tetragonal NbHfCN in #123, biaxially strained by +1.5% in the (001) plane by DFT (PBE) => mean density of states in a window of roughly ±0.2 eV centred on E_F 0.370 states/eV per atom, mean Fermi velocity ⟨v_F⟩ 7.707 10⁵ m/s, strain energy per atom 9.998 meV/atom, ⟨σ_∥⟩ (tension positive) 9.336 GPa
CaF2-type CoSi2, +1.6% biaxial strain in (001), no Poisson relaxation by DFT (PBE) => mean density of states in a window of roughly ±0.2 eV centred on E_F 0.353 states/eV per atom, mean Fermi velocity ⟨v_F⟩ 7.287 10⁵ m/s
MoTaTe4, 2D form by DFT (PBEsol) => mean density of states in a window of roughly ±0.2 eV centred on E_F 0.737 states/eV per atom
tetragonal Pt3W4 in #107 by revPBE (remark: doubtful: it includes the strain energy of another functional's geometry) => E_form -0.08 eV atom⁻¹
β-quartz SiO2, biaxially strained by -1.6% in the (0001) plane by non-SCC DFTB (tight binding) => mean atomic volume 12.9 A^3/atom; vs experimental value: unstrained SiO2 (P6222): volume 13.23 Å³/atom (diffraction)
monoclinic ordered Hf0.5Zr0.5SeTe in #10 by MACE-MPA-0 (machine-learned potential) (remark: doubtful: it relaxed to a cell whose proportions differ from the given one's by over 8%) => compression modulus 10 GPa
rhombohedral RuCo in #166, fixed CoFe cell by DFT (PBEsol) => mean Fermi velocity ⟨v_F⟩ 4.695 10⁵ m/s, maximum site-projected spin moment 0.000 μB
monoclinic ordered Ge0.25Si0.75 in #6, -4.5% biaxial strain in (001), no Poisson relaxation by DFT (PBE) => ⟨σ_∥⟩ (tension positive) -11.46 GPa
trigonal ordered MoS0.25Se0.25Te1.5 in #156 by r²SCAN+rVV10 => E_form -0.42 eV atom⁻¹
tetragonal NbScBa2O6 in #123 by PET-OMAD-S (machine-learned potential) => mean atomic volume 13.8 A^3/atom
W2MoSi6 in C222, +1% biaxial strain in the (001) plane by PET-OMAD-S (machine-learned potential) => strain energy per atom 3.014 meV/atom, ⟨σ_∥⟩ (tension positive) 3.563 GPa
hexagonal Re3N in #187 by DFT (PBEsol) (remark: doubtful: the k-mesh, or the interpolation on it, may be too coarse) => mean density of states in a window of roughly ±0.2 eV centred on E_F 0.437 states/eV per atom, mean Fermi velocity ⟨v_F⟩ 6.082 10⁵ m/s
tetragonal Al6CoRhRu4 in #99 by DFT (PBEsol) => mean atomic volume 12.9 A^3/atom
tetragonal Ti2LaLiO6 in #121 by hybrid DFT (HSE06) => theoretical band-gap energy 3.51 eV
WO3 in P4/nmm by GLLB-SC => theoretical lowest direct band-gap energy E_dir 2.137 eV; vs experimental value: WO3 (P21/c): smallest direct gap 3.5 eV (direct optical gap, photoelectrochemical)
cubic SnAgCoMn in #216 by DFT (PBEsol) (remark: doubtful: it includes the strain energy of another functional's geometry) => E_form 0.25 eV atom⁻¹
NbNiSi in F-43m by WC => mean atomic volume 14.8 A^3/atom
trigonal Na2BaS2 in #164 by PBE+D3(BJ) => direction-averaged hole mass m_h (harmonic mean) 0.895 m0
TaNbCN in P3m1, at 2.5 GPa by DFT (PBEsol) => a-axis lattice constant 3.000 Å, unit cell dimension c 5.429 Å, ρ_calc 11.76 g/cc, mean NN distance 2.192 Å, shortest C–X distance (X in the first shell) 2.185 Å, longest C bond length in the first coordination shell 2.185 Å
rhombohedral Ga2NAs in #160, uniaxially strained by +0.75% along [1-100] by DFT (PBE) => mean atomic volume 17.5 A^3/atom
monoclinic Co5Pt3Si8 in #8 by PET-OMat-S (machine-learned potential) => VRH shear modulus G 78.75 GPa, Young's modulus E in the Hill approximation 206.7 GPa
C15 Pd2Ca in #227 by PET-MAD-S 1.6 (machine-learned potential) => polycrystalline P-wave velocity 4.448 km s⁻¹, aggregate shear-wave velocity V_S 2.155 km s⁻¹, θ_D from the mean sound velocity 270.4 K
Na2H6SnSe6, 2D form by DFT (PBEsol) => ionization energy 5.39 eV
tetragonal In2NAs in #115, fixed In2NP cell by PET-MAD-S 1.6 (machine-learned potential) => compression modulus 110 GPa